Simulation summary

GeH₃–GeH₃ bond cleavage in gas-phase Ge₂H₆ was studied in ωB97M-V//ωB97X-D3(BJ) (remark: not checked against measurements), where its bond dissociation energy at 0 K equals 2.90 eV. Within r2SCAN+rVV10, bare Al(111) following fluorine adsorption, 10.9 × 10¹⁴ cm⁻² F added (0.83 nm² cell) (remark: a rebuilt layer, which a real surface needn't reach) is found to have a broken backbonds per supercell of 17. Within DFT-r2SCAN, the Σ59 (7-13)[11-2] symmetric tilt grain boundary in rock-salt MgO is found to have a r_min(Mg–Mg) of 2.69 angstrom, a Mg-O distance of closest approach of 1.80 angstrom and a r_min(O–O) of 2.75 angstrom. tetragonal SnO₂ (P42/mnm) doped with 5.7×10²⁰ cm⁻³ Zr (2.08% of the Sn sites) (periodic array of neutral dopants, at the undoped r2SCAN lattice, no spin-orbit coupling) was studied in LAK on r2SCAN geometries (remark: not checked against measurements), where its mean energy of the lowest Zr d level in the conduction band (above the valence band edge) equals 4.64 eV, its bottom of the lowest Zr d level in the conduction band (above the valence band edge) equals 4.55 eV, its top of the lowest Zr d level in the conduction band (above the valence band edge) equals 4.79 eV, its filling of the lowest Zr d level in the conduction band equals 0.0 % and its share on Zr of the lowest Zr d level in the conduction band equals 51 %. An O atom (bonded to 1 Ga and 2 Zn; 1.59 Å from the defect) at interstitial H (charge -1; as a hydroxyl; nearest metals Zn at 2.2 Å, Ga at 2.3 Å, Zn at 2.5 Å, Zn at 2.6 Å and Zn at 2.7 Å) in gallium zinc oxide (amorphous, 1 Ga per 5 Zn) was studied in LAK on r2SCAN geometries (remark: such values missed their lab check; a learned potential made the glass; metals trap two of the electrons, and in HSE06 such forms are almost never as stable as charge +1; includes a lasting rearrangement of the glass), where its ¹⁷O C_Q equals 4.06 MHz. A Ga atom (bonded to 4 O; 3.51 Å from the defect) at an O vacancy (charge +2; the missing O was bonded to 1 In and 2 Ga; nearest metals In at 2.3 Å, Ga at 2.5 Å, Zn at 2.9 Å, Ga at 3.1 Å and Ga at 3.5 Å) in low-density a-InGaZnO₄ model with ρ = 5.53 g·cm⁻³ was studied in DFT-r2SCAN (remark: not checked against measurements; a learned potential made the glass; without the cell's charged background, about 0.2 eV higher per unit of positive charge; with the core hole its sign may differ), where its initial-state Ga 1s core-level shift (CLS) from the mean Ga binding energy in the defect-free film equals -0.31 eV and its Ga 1s binding energy shift in the initial-state approximation, relative to the same atom without the defect equals -0.01 eV. N-terminated rock-salt TiN(111), 7 atomic planes thick, sandwiched between CsCl-type RuAl(110) (listed from the bottom up, matched at 6:10:6 surface cells, strained by up to 1.6%, each crystal's close-packed rows turned from the last one's by 19° then 19°) was studied in DFT-PBEsol (remark: the same calculation in r2SCAN missed its lab check; an idealized interface), where its Wad between TiN and the overlying RuAl equals 3.34 J/m2. surface-bound SiHI₂ on silicon-terminated tetragonal WSi₂(112) was studied in RPBE//rev-vdW-DF2 (remark: the same calculation in rev-vdW-DF2 missed its lab check; some starts fell apart, so it may be short-lived), where its energy of formation from HI(g), SiH₄(g) and H₂(g) equals -1.79 eV. Within ωB97X-D3(BJ), gaseous Zr(OMe)4(NH3)⁺ (doublet, cation of: amminetetramethoxozirconium) is found to have a distance from the Zr centre to the nearest ligand O atom of 1.904 angstrom, a maximum Zr–O distance (central atom to ligand) of 2.302 angstrom, an interatomic distance d(Zr-N) of 2.349 angstrom, a minimum bond angle θ(N–Zr–O) of 92 degrees, a largest angle subtended at Zr by N and O of 176 degrees and a smallest angle between two Zr–O bonds at the same Zr atom of 84 degrees. An O atom (bonded to 3 In; 3.15 Å from the defect) at an O vacancy holding one H (charge +1; as H on metal; the missing O was bonded to 2 In, 1 Ga and 1 Zn; nearest metals Ga at 1.9 Å, Zn at 2.5 Å, In at 2.7 Å, In at 3.1 Å and In at 3.6 Å) in amorphous phase of In-Ga-Zn-O with 3:2:1 cation stoichiometry was studied in LAK on r2SCAN geometries (remark: such values missed their lab check; a learned potential made the glass), where its ¹⁷O C_Q equals 5.13 MHz. 1,2,4-triazole adsorbed on Si0.5Ge0.5(100)-(2×1), with one H on each dimer atom (coverage 0.82 per nm², intact) was studied in RPBE-D3//r2SCAN+rVV10 (remark: not checked against measurements; one random arrangement of the alloy), where its electronic adsorption energy ΔE_ads, exothermic negative equals -0.26 eV. the Σ3 (111) symmetric tilt grain boundary about the [11̄0] axis in CsCl-type RuAl, with an interstitial O (6.49 solute atoms per nm²) was studied in r2SCAN + Landauer transport (remark: this method missed its lab check on pure metals' clean boundaries; the functionals differ widely on the added resistance; may not be converged), where its solute-induced increase in specific grain boundary resistance equals 0.35 fΩ m², its AR equals 1.85 fΩ m², its mean reflection coefficient for electrons equals 72.0 % and its G/A (Landauer) equals 0.3888 ×10¹⁵ S/m². amorphous ternary In-Ge-O oxide, In:Ge = 5:1 by atom count was studied in DFT-HSE06 (remark: a learned potential made the glass; not checked against measurements), where its mean electron effective mass, me* equals 0.232 m0. hexagonal HfSn₂ (P6₂22, no. 180) (r2SCAN structure) was studied in PBEsol + Boltzmann transport with a constant mean free path (remark: not checked against measurements), where its [ρ(B) − ρ(0)]/ρ(0) (orbital, B ⊥ J, mean of three axes, Bλ = 100 T nm) equals 1.1 %, its [ρ(B) − ρ(0)]/ρ(0) (orbital, B ⊥ J, mean of three axes, Bλ = 1000 T nm) equals 43 %, its longitudinal orbital magnetoresistance Δρ/ρ at Bℓ = 100 T nm, averaged over three axes equals 0.74 % and its longitudinal orbital magnetoresistance Δρ/ρ at Bℓ = 1000 T nm, averaged over three axes equals 20 %. Within DFT-HSE06, tetragonal Sc₂MgGa₂ (P4/mbm, no. 127) (r2SCAN structure) is found to have an average carrier speed at the Fermi level of 4.85 ×10⁵ m/s. Within RPBE on rescaled r2SCAN geometries, a free-standing (100) nanofilm (thickness 2.93 nm) of cubic PtAl (P2₁3, no. 198) (24 atomic layers, both faces Al/Pt-terminated and cut 0.92 Å above the next Al/Pt layer, 300 K, current along the less conductive in-plane <100> axis) (remark: not checked against measurements) is found to have a G_ball/W of 6.94 G₀/nm, a conductance per unit cross-section in the ballistic limit of 0.181 ×10¹⁵ S/m², a (G_bal/A)/(G_bal/A)_bulk of 0.782 and a σ/σ_bulk in the constant relaxation time approximation with τ = τ_bulk of 0.820. the gas-phase reaction PH2Cl → PH + HCl was studied in transition-state theory on PBE0-D3(BJ)//ωB97M-V (remark: not checked against measurements; the products need a change of spin), where its log10 of the high-pressure-limit rate constant in s⁻¹ at 200 °C equals -17.8, its log10 of the high-pressure-limit rate constant in s⁻¹ at 300 °C equals -12.2 and its log10 of the high-pressure-limit rate constant in s⁻¹ at 400 °C equals -8.2. Within DFT-r2SCAN, an O atom (bonded to 2 In and 1 Ga; 3.18 Å from the defect) at interstitial H (charge +1; as a hydroxyl; nearest metals Zn at 2.5 Å, In at 2.7 Å, Ga at 2.8 Å, Ga at 3.0 Å and In at 3.1 Å) in amorphous phase of In-Ga-Zn-O with 3:1:2 cation stoichiometry (remark: such values missed their lab check; a learned potential made the glass; the structure isn't a minimum in HSE06) is found to have a ¹⁷O C_Q of 5.86 MHz and an asymmetry parameter of the nuclear quadrupole interaction of 0.60. Within HSE06 on r2SCAN geometries, a Ga atom (with a share of the trapped electrons; neighbours O at 1.84, 1.84 and 1.94 Å; nearest metal In at 2.70 Å; 3.44 Å from the defect) at interstitial H (charge -1; as a hydroxyl; nearest metals In at 2.6 Å, In at 2.8 Å, Ga at 2.9 Å, Ga at 3.0 Å and Ga at 3.4 Å) in indium gallium oxide (amorphous, 1 In per 2 Ga) (remark: such values missed their lab check; a learned potential made the glass; metals trap two of the electrons, and in HSE06 such forms are almost never as stable as charge +1) is found to have a C_Q (e²qQ/h) of ⁷¹Ga of 14.4 MHz and an asymmetry parameter of the nuclear quadrupole interaction of 0.44. gaseous GeCl3(Me-amd) (name: trichloro(N,N'-dimethylacetamidinato)germane) was studied in r2SCAN-D4//ωB97X-D3(BJ) (remark: not checked against measurements), where its vertical ionization energy equals 8.52 eV, its ionization energy (adiabatic) equals 8.14 eV, its AEA equals 1.35 eV and its E(neutral) − E(anion) at the anion's equilibrium geometry equals 2.80 eV. orthorhombic Sr₄Ti₃O₁₀ (Cmce, no. 64) was studied in DD-PBE0 on r2SCAN+rVV10 geometries (remark: its symmetry isn't settled), where its calculated energy band gap equals 3.45 eV. As measured, Sr4Ti3O10 (I4/mmm) has a band gap of 3.39 eV (film, 49.3 nm, in the basal plane, ellipsometry and reflectivity). Si₃Ge (P-4m2) doped with boron to 7.5×10²⁰ cm⁻³ (2.08% of the silicon sites) (ordered alloy, periodic array of neutral dopants, site beside 4 Si, at the undoped r2SCAN lattice, site symmetry -42m, no spin-orbit coupling) was studied in LAK on r2SCAN geometries (remark: not checked against measurements; another form is close in energy, and other methods may prefer it), where its number of mobile holes per impurity atom equals 1. Within r2SCAN+rVV10, TiO₂ in the anatase structure with Ti-site substitution of 5 Ge per 8 f.u. (one quasi-random cell, stress-free, space group P2, the ideal anatase cell's axes a ≤ b) (remark: not checked against measurements; includes local shifts around the defects) is found to have an average polar displacement of Ti along a of 0.001 angstrom, a polar displacement parallel to b averaged over titanium sites of 0.001 angstrom, a site-averaged Ti polar displacement δc of 0.000 angstrom and a point-charge polarization with formal ionic charges of 0.0 μC/cm². Within rev-vdW-DF2, B* on Ir(211) with 14.6 pre-adsorbed F* per nm² (1.09 nm² cell) (remark: the layer rearranges into a higher form than its reference, and a lower one may exist; an adsorbed state may be short-lived; the layer has a lower arrangement that the search missed) is found to have a shortest B-Ir distance (adsorbate B, surface Ir) of 1.98 angstrom.